First-principles data

Measurements on CsIO3 (R3m) find a = 6.605, c = 8.087 Å (296 K, diffraction). According to vdW-DF-cx, CsIO₃ [R3m] has a lattice parameter a of 6.525 angstrom and a c-axis length of 8.020 angstrom.

According to BLYP, NaBa₄Sb₃O₁₂ [Im-3m] has a high-frequency dielectric constant of 4.41.

Experiment gives Ti3SiC2 (P63/mmc) a longitudinal speed of sound of 9100 m/s (312 MAX phase), a transverse speed of sound of 5.61 km/s (polycrystal) and a Debye temperature of 784 K (312 MAX phase, from elastic constants). According to LAK, Ti₃SiC₂ MAX phase has a longitudinal acoustic velocity (vL) of 9.45 km/s, a transverse sound speed cT of 5.82 km/s and a TD of 831 K.

According to vdW-DF3-opt2, LiSn₂As₂ [R-3m] has a volume per atom of 24 Å³/atom.

As measured, GaP (F-43m) has a shear modulus of 56.5 GPa, a Young's modulus of 142.9 GPa (zincblende, isotropic polycrystal average), a Poisson's ratio of 0.31 (single crystal), a C11 of 140.5 GPa (quoted from Yogurtcu et al. 1981) and a C12 of 62.03 GPa. At the vdW-DF2 level, zinc-blende GaP [F-43m] shows an isotropic shear modulus of 46.1 GPa, a Young's modulus (isotropic average) of 111 GPa, an aggregate Poisson's ratio of 0.200, a c11 of 106 GPa, a c12 of 39.1 GPa and a c13 of 39.1 GPa.

As measured, AlCl3 (C2/m) has a volume of 22.09 Å³/atom (diffraction). At the r²SCAN level, AlCl₃ [C2/m] shows a volume per atom of 23 Å³/atom.

Measurements on MgS (Fm-3m) find a highest zone-centre phonon of 240 cm⁻¹ (infrared spectroscopy). According to r2SCAN0, rock-salt MgS [Fm-3m] (remark: without LO-TO splitting) has a highest Γ-point phonon frequency of 239 cm⁻¹.

Experimentally, TiNiSn (F-43m) has a shear modulus of 67.5 GPa (half-Heusler, isotropic polycrystal, printed as c44, RUS) and a Young's modulus of 171.6 GPa (half-Heusler, polycrystal, hot-pressed, RUS). According to r²SCAN, half-Heusler TiNiSn [F-43m] has an isotropic shear modulus of 76.2 GPa, a Young's modulus (isotropic average) of 193 GPa, a c11 of 246 GPa, a c12 of 82.0 GPa, a c13 of 82.0 GPa and a c33 of 246 GPa.